DFT (LDA) gives NaCl-type strontium telluride a calculated widest gap near the Fermi level of 1.990 eV and a calculated gap between filled and empty levels of 1.990 eV. As measured, it has a smallest direct gap of 3.6 eV (optical spectroscopy).
HSE06@PBE gives a neutral missing C atom (v_C) in Si2COS (Cc, monoclinic) (calculated in a cell of 30 atoms) a calculated widest gap near the Fermi level of 2.922 eV and a calculated gap between filled and empty levels of 2.922 eV.
DFT (LDA) gives a neutral missing Al atom (v_Al) in ordered Ga0.5Al0.5N (P3m1, trigonal) (calculated in a cell of 36 atoms) a calculated widest gap near the Fermi level of 2.011 eV and a calculated gap between filled and empty levels of 0.196 eV.
DFT-PBEsol predicts that cobalt antimony sulfide (P213, cubic) has a calculated widest gap near the Fermi level of 0.501 eV and a calculated gap between filled and empty levels of 0.501 eV. Measurements on CoSbS (pararammelsbergite type, Pbca) find a band gap of 0.5 eV (thermal gap, from data above 600 K, resistivity vs temperature).
hybrid DFT (HSE06) gives substitutional Zn on the Cu site (Zn_Cu) in ordered CuAl0.5Ga0.5O2 (P-3m1, trigonal) (1/8 substitution) a calculated widest gap near the Fermi level of 1.532 eV, a calculated gap between filled and empty levels of 0.567 eV and a largest spin moment on one atom of 0.188 μB. In the lab, undoped CuAl0.5Ga0.5O2 (alloy, R-3m) shows a band gap of 2.84 eV (optical absorption).
DFT (r2SCAN) predicts that zinc-blende AlAs (F-43m) has a calculated widest gap near the Fermi level of 1.805 eV and a calculated gap between filled and empty levels of 1.805 eV. In the lab, it shows a band gap of 2.13 eV (indirect).
DFT (r2SCAN) gives Pb substituting for In in Sc3In2N5 (C2/m) (1 in 6) (remark: doubtful: the moment doesn't fit the electron count, so bands are partly filled on this k-mesh) a calculated widest gap near the Fermi level of 0.964 eV and a calculated gap between filled and empty levels of 0.000 eV.
DFT-PBEsol predicts that a neutral Si-on-C antisite (site 2 of 4) in ZrSi5C6 (R3) (24-atom cell) has a calculated widest gap near the Fermi level of 0.774 eV and a calculated gap between filled and empty levels of 0.774 eV.
PBEsol+D3 gives neutral Si on the S site (Si_S) in tetragonal silicon disulfide (calculated in a cell of 24 atoms) a calculated widest gap near the Fermi level of 1.172 eV and a calculated gap between filled and empty levels of 0.562 eV.
HSE06@PBE gives Sn3S5Se (P3m1, trigonal) a calculated widest gap near the Fermi level of 1.449 eV and a calculated gap between filled and empty levels of 1.449 eV.
DFT (r2SCAN) gives LaYNb2O8 (C2, monoclinic) a calculated widest gap near the Fermi level of 4.042 eV and a calculated gap between filled and empty levels of 4.042 eV.
hybrid DFT (HSE06) predicts that zirconium orthosilicate (C2, monoclinic) has a calculated widest gap near the Fermi level of 5.590 eV and a calculated gap between filled and empty levels of 5.590 eV. As measured, ZrSiO4 (body-centred tetragonal, I41/amd) has a band gap of 6.5 eV (approximate).
revTPSS predicts that S substituting for P in BaCd2P2 (P-3m1) (1 in 12) has a calculated widest gap near the Fermi level of 0.713 eV and a calculated gap between filled and empty levels of 0.000 eV. When undoped BaCd2P2 (P-3m1) is measured, the band gap is 1.46 eV (powder, photoluminescence).
HSE06@PBE gives a neutral missing Se atom (v_Se) (site 3 of 5) in ordered WSe1.25Te0.75 (P1, triclinic) (calculated in a cell of 24 atoms) a calculated widest gap near the Fermi level of 0.924 eV and a calculated gap between filled and empty levels of 0.924 eV.
DFT-PBE gives Sb substituting for Zn in smithsonite (ZnCO3) (R-3c) (1 in 8) a calculated widest gap near the Fermi level of 3.032 eV and a calculated gap between filled and empty levels of 0.000 eV.
hybrid DFT (HSE06) predicts that a neutral missing Zr atom (v_Zr) (site 1 of 2) in ordered Hf0.25Zr0.5Ti0.25O2 (Pm, monoclinic) (calculated in a cell of 24 atoms) has a calculated widest gap near the Fermi level of 1.510 eV, a calculated gap between filled and empty levels of 0.082 eV, a net spin moment of the cell of 4 μB and a largest spin moment on one atom of 0.904 μB.